[RPBE] cubic strontium zirconate, P = 5 GPa (remark: without LO-TO splitting): highest optical phonon frequency at Γ = 567 cm^-1
[DFT (PBEsol)] orthorhombic ordered In0.2Ga0.2Al0.6P (space group Imm2, no. 44), -1.2% (010) biaxial strain: volume = 21.0 Å3/atom
[DFT (PBE)] rhombohedral La2FeAlO6 (space group R-3, no. 148), +1.5% (0001) biaxial strain, out-of-plane dimension fixed (remark: not the ground state): magnetic moment = 0.50 μ_B/atom
[SevenNet-0+D3(BJ) (machine-learned potential)] monoclinic LaLuSc2O6 (space group Pm, no. 6): volume = 12.8 Å3/atom
[PBE+D3] SnO, sheet: ionisation energy = 5.35 eV
[MACE-MPA-0 (machine-learned potential)] trigonal Hf2ZrO6 (space group P-3m1, no. 164): enthalpy of formation = -3.59 eV per atom
[EAM (force field)] FePtPd2Ni4 (space group Pmm2), +0.5% biaxial strain in the (010) plane: strain energy Es = 0.303 meV/atom, half-trace of the in-plane stress tensor (compression negative) = 0.753 GPa
[SevenNet-0 (machine-learned potential)] monoclinic ordered SnGe0.5Si1.5N4 (space group Pm, no. 6): volume = 13.0 Å3/atom
[DFT (r2SCAN)] rhombohedral InGaO3 (space group R3c, no. 161): calculated band gap Eg = 2.44 eV [experiment: InGaO3 (β-Ga2O3 type, C2/m): band gap 3.3 eV (approximate)]
[hybrid DFT (HSE06)] polar orthorhombic zirconia, +2% (100) biaxial strain: calculated band gap Eg = 5.35 eV [experiment: unstrained ZrO2 (P21/c): band gap 5.5 eV]
[DFT (PBEsol)] orthorhombic Co3Ni2Si10 (space group Immm, no. 71), +3% (001) biaxial strain (remark: doubtful): strain energy Es = 21.23 meV/atom
[rev-vdW-DF2] orthorhombic CrSBr (chromium sulfide bromide) (space group Pmmn, no. 59), collinear AFM, moments changing sign from one (110) plane to the next: maximum atom-resolved spin moment = 2.747 Bohr magnetons, total energy with respect to the ferromagnetically initialized calculation = 45.61 meV per Cr atom [experiment: CrSBr (orthorhombic FeOCl-type, Pmmn): ordered moment 3.09 μB (for Cr, 1.8 K, neutron powder diffraction)]
[DFT (PBE)] triclinic ordered AlTa0.5Nb0.5N2O (space group P1, no. 1), -2% (001) biaxial strain: mh* (harmonic average over directions) = 2.173 mₑ, strain energy Es = 6.226 meV/atom, half-trace of the in-plane stress tensor (compression negative) = -2.826 GPa
[r2SCAN+D3(BJ)] monoclinic ordered SnSe1.25S0.75 (space group Cm, no. 8), [100] axis strained by +1%, remaining dimensions unchanged: calculated band gap Eg = 0.66 eV
[DFT (PBE)] tetragonal FeGa2Te4 (space group P-42m, no. 111), +2% (001) biaxial strain: magnetic moment = 0.00 μ_B/atom
[DFT (PBE)] Ag2TaNbO6 (space group R3): cell length a = 5.570 Å, unit-cell parameter c = 13.98 Å, density = 7.766 g/cm³, average nearest-neighbor distance = 2.033 Å, minimum distance from O to its nearest neighbors = 1.925 Å, largest O–ligand distance in the first coordination shell = 2.110 Å